First-principles data

SG4 gives tetragonal lithium strontium copper oxide LiSr2CuO4 (P4/mmm) (remark: without LO-TO splitting) a highest Γ-point phonon frequency of 580 cm^-1. EAM (force field) predicts that orthorhombic intermetallic TiPt4Al (Cmmm) (+2% biaxial strain parallel to (001)) (remark: doubtful: it relaxed to a cell whose proportions differ from the given one's by over 8%; without LO-TO splitting) has a highest Γ-point phonon frequency of 298 cm^-1. HSE06 hybrid DFT gives orthorhombic In3AlPSb3 (Amm2) (with the lattice vectors of In3AlAsSb3) (remark: without LO-TO splitting) a highest Γ-point phonon frequency of 319 cm^-1. r2SCAN meta-GGA predicts that Ba4AuZn (P4/mmm) (remark: without LO-TO splitting) has a highest Γ-point phonon frequency of 106 cm^-1. MACE-MPA-0 (machine-learned potential) gives tetragonal intermetallic AuInPd2 (P4mm) (remark: without LO-TO splitting) a highest Γ-point phonon frequency of 152 cm^-1. GGA-PBEsol predicts that orthorhombic vanadium molybdenum nitride VMoN2 (Amm2) (remark: without LO-TO splitting) has a highest Γ-point phonon frequency of 683 cm^-1. r2SCAN meta-GGA predicts that orthorhombic SnGeO4 (Pmn2_1) (remark: without LO-TO splitting) has a highest Γ-point phonon frequency of 809 cm^-1. r2SCAN meta-GGA predicts that cubic calcium tin sulfide Ca6SnS8 (Fm-3m) (remark: without LO-TO splitting) has a highest Γ-point phonon frequency of 286 cm^-1. r2SCAN+D3(BJ) gives rhombohedral Ti3S3Se2Te (R3) (with the lattice vectors of Hf3S3Se2Te) (remark: without LO-TO splitting) a highest Γ-point phonon frequency of 309 cm^-1. GGA-PBEsol predicts that Pd4S (P-421c) (remark: without LO-TO splitting) has a highest Γ-point phonon frequency of 326 cm^-1. EAM (force field) gives monoclinic intermetallic TaMo5 (P2/m) (remark: without LO-TO splitting) a highest Γ-point phonon frequency of 273 cm^-1. DFT-LDA predicts that hcp Ag (P6_3/mmc) (-1% biaxial strain parallel to (11-20)) (remark: without LO-TO splitting) has a highest Γ-point phonon frequency of 204 cm^-1. r2SCAN meta-GGA predicts that monoclinic lutetium scandium sulfide LuSc2S4 (C2/m) (remark: without LO-TO splitting) has a highest Γ-point phonon frequency of 352 cm^-1. r2SCAN meta-GGA predicts that tetragonal strontium calcium tin nitride SrCaSn2N4 (P4mm) (remark: without LO-TO splitting) has a highest Γ-point phonon frequency of 708 cm^-1. In the lab, unstrained AlSb (F-43m) shows a highest zone-centre phonon of 319 cm⁻¹ (infrared reststrahlen reflectivity). r2SCAN meta-GGA predicts that cubic AlSb (+2.4% biaxial strain parallel to (110)) (remark: without LO-TO splitting) has a highest Γ-point phonon frequency of 308 cm^-1. HSE06 hybrid DFT gives cubic intermetallic HfW (Fd-3m) (remark: without LO-TO splitting) a highest Γ-point phonon frequency of 166 cm^-1. GGA-PBEsol gives trigonal W3TaSi2C6 (P3m1) (remark: without LO-TO splitting) a highest Γ-point phonon frequency of 756 cm^-1. GGA-PBEsol gives trigonal intermetallic Sc3Pt2 (P-3m1) (remark: without LO-TO splitting) a highest Γ-point phonon frequency of 248 cm^-1. MACE-MPA-0 (machine-learned potential) predicts that tetragonal tantalum boride TaB2 (I4_1/amd) (remark: without LO-TO splitting) has a highest Γ-point phonon frequency of 727 cm^-1. MACE-MPA-0 (machine-learned potential) gives La2CaAl (P4mm) (remark: without LO-TO splitting) a highest Γ-point phonon frequency of 201 cm^-1. EAM (force field) gives rhombohedral intermetallic Au2Cu3 (R-3m) (remark: without LO-TO splitting) a highest Γ-point phonon frequency of 308 cm^-1. SevenNet-0 (machine-learned potential) gives trigonal PbSiTeO6 (P312) (remark: without LO-TO splitting) a highest Γ-point phonon frequency of 693 cm^-1. r2SCAN meta-GGA gives cubic mercury zinc telluride HgZn3Te4 (P-43m) (remark: without LO-TO splitting) a highest Γ-point phonon frequency of 173 cm^-1. GGA-PBEsol gives ScZrW4 (F-43m) (-2.25% biaxial strain in the (111) plane, other dimensions held) (remark: without LO-TO splitting) a highest Γ-point phonon frequency of 289 cm^-1.